Computed values

In experiments on C8H8BrNO2 (P21) at ambient pressure, the volume is 10.97 Å³/atom (296 K, diffraction). With r2SCAN+D3(BJ)-ATM, we obtain for C8H8BrNO2 (P21) (at 1 GPa) a volume of 9.7 Å³ per atom.
Calculations on YSc2Ga2N5 (#160) with PBEsol yield an electron effective mass of 0.41 electron masses.
With BEEF-vdW, we obtain for CdZrSi2O7 (#5) (-4.5% uniaxial strain along [100], other dimensions held) an electron effective mass of 0.62 electron masses.
With r²SCAN, we obtain for antipolar orthorhombic HfO2 (+3% shear strain between [001] and [010]) an electron effective mass of 1.20 electron masses.
Calculations on IrCo2NiSi4 (#47) with r²SCAN yield a volume of 11.3 Å³ per atom.
Calculations on K4Na2SbBi (#187) (-3.6% uniaxial strain along [1-100]) with PET-MAD-S 1.6 (machine-learned potential) yield a volume of 38.0 Å³ per atom.
Measurements on Co (fcc, Fm-3m) find a saturation moment per atom of 1.8 μB. Calculations on β-Co (spins up-up-down-down) with PBEsol yield a magnetic moment of 0.00 μB per atom.
Calculations on HgCu8 (#139) with r2SCAN+SOC yield a volume of 12.5 Å³ per atom.